First-principles data

formula & symmetry & case & functional & remark & result & measured \\
\hline
La2Sc2SnSi & I4mm & +0.5% biaxial strain in the (001) plane & DFT-PBEsol & - & DOS near E_F (about ±0.2 eV) 1.375 states/eV per atom; ΔE vs. the undeformed cell 0.422 meV per atom; ⟨σ_∥⟩ (tension positive) 0.527 GPa & - \\
rhombohedral Hf3Zr2N5 & R-3m & - & DFT-r2SCAN & - & DOS near E_F (about ±0.2 eV) 0.319 states/eV per atom & - \\
hexagonal SiSn & P6_3/mmc & - & DFT-PBEsol & - & DOS near E_F (about ±0.2 eV) 0.522 states/eV per atom; Fermi velocity averaged over the Fermi surface 10.55 10⁵ m/s; total energy with respect to the Cm structure 176.2 meV per atom & - \\
tetragonal Pb2NbTiO6 & P4/mmm & uniaxial [110] strain of +1% & DFT-PBE & - & DOS near E_F (about ±0.2 eV) 0.255 states/eV per atom; maximum local spin moment 0.059 μB; ΔE vs. the undeformed cell 0.619 meV per atom; uniaxial stress (+ tensile, − compressive) 1.661 GPa & - \\
gamma′-Ni3Al & Pm-3m & - & DFT-PBEsol & - & DOS near E_F (about ±0.2 eV) 0.904 states/eV per atom; Fermi velocity averaged over the Fermi surface 2.378 10⁵ m/s; spin polarisation near the Fermi level -39.09 %; maximum local spin moment 0.239 μB; direction-averaged Drude plasma frequency 4.395 eV; mean ρ_0 × λ over crystal directions 9.479 10⁻¹⁶ Ω m² & ordered moment = 0.075 μB (cubic Cu3Au type (L1_2), for Ni, magnetisation) \\
orthorhombic AgTaW2 & Cmm2 & - & DFT-PBE & - & DOS near E_F (about ±0.2 eV) 0.602 states/eV per atom; Fermi velocity averaged over the Fermi surface 4.764 10⁵ m/s & - \\
WReSSe3 & - & sheet, +3% biaxial strain in its plane & WC & - & DOS near E_F (about ±0.2 eV) 0.556 states/eV per atom; ΔE vs. the undeformed cell 19.15 meV per atom; average in-plane stress (tensile positive) 2.981 N/m & - \\
westerveldite (iron monoarsenide) & - & - & DFT-PBEsol & doubtful & DOS near E_F (about ±0.2 eV) 0.343 states/eV per atom & - \\
hexagonal Ni2AsSb & P-6m2 & external pressure of 8 GPa & PBE+D2 & - & DOS near E_F (about ±0.2 eV) 0.458 states/eV per atom; Fermi velocity averaged over the Fermi surface 6.233 10⁵ m/s & - \\
hexagonal LaCuPb & P6_3/mmc & - & LAK & doubtful & DOS near E_F (about ±0.2 eV) 0.200 states/eV per atom & - \\
trigonal Ta2TiC3 & P-3m1 & uniaxial [0001] strain of -1.2% & DFT-PBE & - & DOS near E_F (about ±0.2 eV) 0.312 states/eV per atom; ΔE vs. the undeformed cell 2.312 meV per atom; uniaxial stress (+ tensile, − compressive) -5.490 GPa & - \\
Ag3Zn & Pm-3m & - & AM05 & - & DOS near E_F (about ±0.2 eV) 0.269 states/eV per atom; Fermi velocity averaged over the Fermi surface 12.26 10⁵ m/s & - \\
orthorhombic InAg3Se2 & Pmmm & - & PBE+D4 & doubtful: the k-mesh, or the interpolation on it, may be too coarse & DOS near E_F (about ±0.2 eV) 0.397 states/eV per atom & - \\
TaNb2CO2 & Cm & on the lattice of TaNb2CN2 & DFT-PBE & - & DOS near E_F (about ±0.2 eV) 0.510 states/eV per atom & - \\
Pt6ZnSn & P4/mmm & +2.4% uniaxial strain along [001] & DFT-PBEsol & - & DOS near E_F (about ±0.2 eV) 0.739 states/eV per atom; ΔE vs. the undeformed cell 4.740 meV per atom; uniaxial stress (+ tensile, − compressive) 4.139 GPa & - \\
trigonal HfWC & P3m1 & - & revPBE & - & DOS near E_F (about ±0.2 eV) 0.324 states/eV per atom; Fermi velocity averaged over the Fermi surface 2.278 10⁵ m/s & - \\